First-principles data

Within GGA-PBE, ZrHO (No. 216) (remark: doubtful) is found to have a near-Fermi-level density of states (DOS, window half-width ≈ 0.4 eV) of 0.699 states/eV per atom.
Within DFT-LDA, RuAl (No. 123) (+3% biaxial strain in the (001) plane) is found to have a near-Fermi-level density of states (DOS, window half-width ≈ 0.4 eV) of 0.754 states/eV per atom.
Within vdW-DF-C09, InVSe₄ (No. 31) is found to have a near-Fermi-level density of states (DOS, window half-width ≈ 0.4 eV) of 0.553 states/eV per atom.
Within r2SCAN meta-GGA, Ga4Al2N3As3 (P3m1) is found to have a near-Fermi-level density of states (DOS, window half-width ≈ 0.4 eV) of 0.066 states/eV per atom.
Fe₃Sn (No. 194) was studied in r2SCAN meta-GGA, where its near-Fermi-level density of states (DOS, window half-width ≈ 0.4 eV) equals 0.515 states/eV per atom, its spin polarization around the Fermi energy equals -25.78 % and its maximum local spin moment equals 2.598 μ_B. Experimentally, it has an ordered moment of 2.2 μB (for Fe, saturation magnetisation).
Within GGA-PBEsol, B on the C site (site 1 of 2) in HfMoC (No. 157) (1 in every 9 substituted) is found to have a near-Fermi-level density of states (DOS, window half-width ≈ 0.4 eV) of 0.542 states/eV per atom.
Ru₂ZnGe (No. 123) was studied in GGA-PBEsol, where its near-Fermi-level density of states (DOS, window half-width ≈ 0.4 eV) equals 0.868 states/eV per atom.
Within WC, a neutral Nb vacancy in VNbCN (No. 156) (biaxial ε∥ = -1.5% on (0001), 36 atoms/cell) is found to have a near-Fermi-level density of states (DOS, window half-width ≈ 0.4 eV) of 0.441 states/eV per atom.
Within DFT-LDA, Re₃MoO₁₂ (No. 65) is found to have a near-Fermi-level density of states (DOS, window half-width ≈ 0.4 eV) of 0.194 states/eV per atom.
Within r2SCAN meta-GGA, Cl on the O site (next to 4 Ni) in AuNiO₂ (No. 115) (dopant: Cl, 25%) is found to have a near-Fermi-level density of states (DOS, window half-width ≈ 0.4 eV) of 0.434 states/eV per atom, a spin polarization around the Fermi energy of -18.86 %, a total magnetic moment per cell of 2.639 μ_B and a maximum local spin moment of 1.140 μ_B.
Within r2SCAN meta-GGA, a neutral H interstitial defect in Ti₅MoIr₆ (No. 6) (24 atoms/cell) is found to have a near-Fermi-level density of states (DOS, window half-width ≈ 0.4 eV) of 0.572 states/eV per atom.
211 MAX phase V₂AlC was studied in GGA-PBEsol, where its near-Fermi-level density of states (DOS, window half-width ≈ 0.4 eV) equals 0.545 states/eV per atom.
Within GGA-PBE, Si on the Ge site in ordered Ta₃Sn₀.₅Ge₀.₅ (No. 200) (1 in every 4 substituted) (remark: doubtful) is found to have a near-Fermi-level density of states (DOS, window half-width ≈ 0.4 eV) of 0.877 states/eV per atom.
Within GGA-PBE, a neutral O interstitial defect in Hf₂GeSiTe₂ (No. 115) (24 atoms/cell) is found to have a near-Fermi-level density of states (DOS, window half-width ≈ 0.4 eV) of 0.195 states/eV per atom.
Zr on the Hf site in Hf₂S (No. 194) (doped with 25% zirconium and biaxially strained by -0.8% in the (0001) plane) was studied in GGA-PBEsol, where its near-Fermi-level density of states (DOS, window half-width ≈ 0.4 eV) equals 0.474 states/eV per atom.
Within revPBE, a neutral Sn interstitial in ordered Sn₀.₂₅Ge₀.₇₅ (No. 186) (32 atoms/cell) is found to have a near-Fermi-level density of states (DOS, window half-width ≈ 0.4 eV) of 0.202 states/eV per atom.
Within RPBE, a neutral Pb vacancy in PbGe (No. 216) (32 atoms/cell) (remark: doubtful) is found to have a near-Fermi-level density of states (DOS, window half-width ≈ 0.4 eV) of 0.410 states/eV per atom.
Ba₅Ge₃ (No. 130) was studied in SCAN (remark: doubtful: the average over energy may be far from the value at the Fermi level itself, and can even change the other way), where its near-Fermi-level density of states (DOS, window half-width ≈ 0.4 eV) equals 0.487 states/eV per atom.
Within r2SCAN meta-GGA, Cl on the N site (next to 1 Ti and 5 Zr) in ordered Zr₀.₇₅Ti₀.₂₅N (No. 123) (1 in every 16 substituted) is found to have a near-Fermi-level density of states (DOS, window half-width ≈ 0.4 eV) of 0.387 states/eV per atom.
Within optB86b-vdW, Ti₄CN₃ (No. 65) is found to have a near-Fermi-level density of states (DOS, window half-width ≈ 0.4 eV) of 0.377 states/eV per atom.
Within GGA-PBE, Ga2AlZn (Cm) is found to have a near-Fermi-level density of states (DOS, window half-width ≈ 0.4 eV) of 0.259 states/eV per atom and a ΔE_mix vs. Aem2 GaAl and Aem2 GaZn of 0.358 meV atom⁻¹.
ZnZr₂ (No. 69) was studied in PBE+D2, where its near-Fermi-level density of states (DOS, window half-width ≈ 0.4 eV) equals 0.934 states/eV per atom.
Within GGA-PBE, Li₄Fe₄PAs₃ (No. 38) is found to have a near-Fermi-level density of states (DOS, window half-width ≈ 0.4 eV) of 0.619 states/eV per atom.
A neutral H interstitial defect in InAlAsSb (No. 160) (28 atoms/cell) was studied in GGA-PBE, where its near-Fermi-level density of states (DOS, window half-width ≈ 0.4 eV) equals 0.391 states/eV per atom.
Within r2SCAN meta-GGA, Ag₁₁CuSn₄ (No. 42) is found to have a near-Fermi-level density of states (DOS, window half-width ≈ 0.4 eV) of 0.257 states/eV per atom.
Within r2SCAN meta-GGA, a neutral Si vacancy (next to 3 Si and 1 Sn) in SnGeSi (No. 156) (24 atoms/cell) is found to have a near-Fermi-level density of states (DOS, window half-width ≈ 0.4 eV) of 0.230 states/eV per atom.
Within GGA-PBEsol, a neutral In interstitial in EuIn₂As₂ (No. 194) (30 atoms/cell) (remark: doubtful) is found to have a near-Fermi-level density of states (DOS, window half-width ≈ 0.4 eV) of 0.637 states/eV per atom and a spin polarization around the Fermi energy of 76.10 %.
ZrNb3C4 (R-3m) was studied in GGA-PBE, where its near-Fermi-level density of states (DOS, window half-width ≈ 0.4 eV) equals 0.324 states/eV per atom.
Within GGA-PBE, CaCu5-type LaNi₅ is found to have a near-Fermi-level density of states (DOS, window half-width ≈ 0.4 eV) of 1.110 states/eV per atom, a spin polarization around the Fermi energy of -32.88 % and a maximum local spin moment of 0.342 μ_B.
Within rev-vdW-DF2, ZrSnTe4 (P-3m1) is found to have a near-Fermi-level density of states (DOS, window half-width ≈ 0.4 eV) of 0.396 states/eV per atom.
Sr₄Hf₃NbO₁₂ (No. 2) was studied in GGA-PBEsol (remark: doubtful), where its near-Fermi-level density of states (DOS, window half-width ≈ 0.4 eV) equals 0.178 states/eV per atom.
Hf₄AlGe (No. 97) was studied in GGA-PBE, where its near-Fermi-level density of states (DOS, window half-width ≈ 0.4 eV) equals 0.669 states/eV per atom.